DFT results

At the PET-OMat-S (machine-learned potential) level, Ru3Nb2N5 (R-3m) shows a G_Hill of 66.87 GPa, an aggregate Young's modulus Y (VRH) of 186.1 GPa, a single-crystal elastic constant C11 of 441.0 GPa, a single-crystal elastic constant C12 of 225.9 GPa, a single-crystal elastic constant C13 of 240.5 GPa and a single-crystal elastic constant C33 of 317.7 GPa.
According to DFT (PBEsol), the indium gallium aluminum antimonide In2GaAlSb4 (Pmm2) has a G_Hill of 23.68 GPa and an aggregate Young's modulus Y (VRH) of 60.41 GPa.
According to DFT (PBE), InCuGa2O4 (P-6m2) has a G_Hill of 63.47 GPa, an aggregate Young's modulus Y (VRH) of 164.8 GPa, a single-crystal elastic constant C11 of 227.0 GPa, a single-crystal elastic constant C12 of 80.19 GPa, a single-crystal elastic constant C13 of 63.40 GPa and a single-crystal elastic constant C33 of 376.4 GPa.
At the DFT (PBE) level, YGa3N4 (Pm-3m) (on the lattice of ScGa3N4) shows a G_Hill of 135.3 GPa, an aggregate Young's modulus Y (VRH) of 345.7 GPa, a single-crystal elastic constant C11 of 408.8 GPa, a single-crystal elastic constant C12 of 183.3 GPa, a single-crystal elastic constant C44 of 152.9 GPa and a transverse sound velocity vt of the polycrystalline aggregate of 4.365 km s⁻¹.
At the Stillinger-Weber (force field) level, the cadmium mercury telluride Cd2HgTe3 (P3m1) shows a G_Hill of 17.98 GPa, an aggregate Young's modulus Y (VRH) of 47.27 GPa, a single-crystal elastic constant C11 of 68.71 GPa, a single-crystal elastic constant C12 of 30.67 GPa, a single-crystal elastic constant C13 of 28.24 GPa and a single-crystal elastic constant C33 of 71.01 GPa.
According to MACE-MPA-0 (machine-learned potential), N8 Pb3 Si3 (P-6) has a G_Hill of 34.08 GPa, an aggregate Young's modulus Y (VRH) of 87.06 GPa, a single-crystal elastic constant C11 of 100.6 GPa, a single-crystal elastic constant C12 of 49.21 GPa, a single-crystal elastic constant C13 of 27.75 GPa and a single-crystal elastic constant C33 of 185.7 GPa.
At the PET-OMAD-S+D3(BJ) (machine-learned potential) level, wurtzite InSb (P63mc) shows a G_Hill of 18.07 GPa, an aggregate Young's modulus Y (VRH) of 47.43 GPa, a single-crystal elastic constant C11 of 67.41 GPa, a single-crystal elastic constant C12 of 32.39 GPa, a single-crystal elastic constant C13 of 25.54 GPa and a single-crystal elastic constant C33 of 77.14 GPa. In experiments on InSb (F-43m), the shear modulus is 22.1 GPa (isotropic average of measured elastic constants). In experiments on InSb (zincblende, F-43m), the Young's modulus is 61.9 GPa (isotropic polycrystal average).
At the PET-OMat-S (machine-learned potential) level, W3Ta5 intermetallic (Cmm2) shows a G_Hill of 59.97 GPa, an aggregate Young's modulus Y (VRH) of 164.8 GPa, a νH of 0.374, a vL (polycrystal) of 4.140 km s⁻¹, a transverse sound velocity vt of the polycrystalline aggregate of 1.857 km s⁻¹ and a θD from elastic constants of 240.8 K.
According to PET-OMat-S (machine-learned potential), NbW2Re intermetallic (P4mm) has a G_Hill of 128.7 GPa, an aggregate Young's modulus Y (VRH) of 334.1 GPa, a single-crystal elastic constant C11 of 464.6 GPa, a single-crystal elastic constant C12 of 185.2 GPa, a single-crystal elastic constant C13 of 179.7 GPa and a single-crystal elastic constant C33 of 460.3 GPa.
According to MACE-MPA-0 (machine-learned potential), the cadmium tin oxide CdSnO3 (Cm) has a G_Hill of 42.47 GPa, an aggregate Young's modulus Y (VRH) of 115.1 GPa, a νH of 0.355, a vL (polycrystal) of 5.178 km s⁻¹, a transverse sound velocity vt of the polycrystalline aggregate of 2.455 km s⁻¹ and a θD from elastic constants of 348.3 K. Measurements on CdSnO3 (perovskite structure, Pnma) find a longitudinal speed of sound of 6.33 km/s (polycrystal) and a transverse speed of sound of 3.38 km/s (polycrystal).
According to PET-OMat-S (machine-learned potential), Ge3 Hf3 N8 (R3) (remark: doubtful: the cell is unstable against strain in DFT) has a G_Hill of 27.73 GPa, an aggregate Young's modulus Y (VRH) of 78.30 GPa, a single-crystal elastic constant C11 of 178.5 GPa, a single-crystal elastic constant C12 of 104.4 GPa, a single-crystal elastic constant C13 of 143.8 GPa and a single-crystal elastic constant C33 of 255.0 GPa.
According to MACE-MPA-0 (machine-learned potential), ReNi4 intermetallic (I4/m) has a G_Hill of 123.7 GPa, an aggregate Young's modulus Y (VRH) of 319.4 GPa, a single-crystal elastic constant C11 of 377.0 GPa, a single-crystal elastic constant C12 of 178.6 GPa, a single-crystal elastic constant C13 of 202.3 GPa and a single-crystal elastic constant C33 of 380.6 GPa.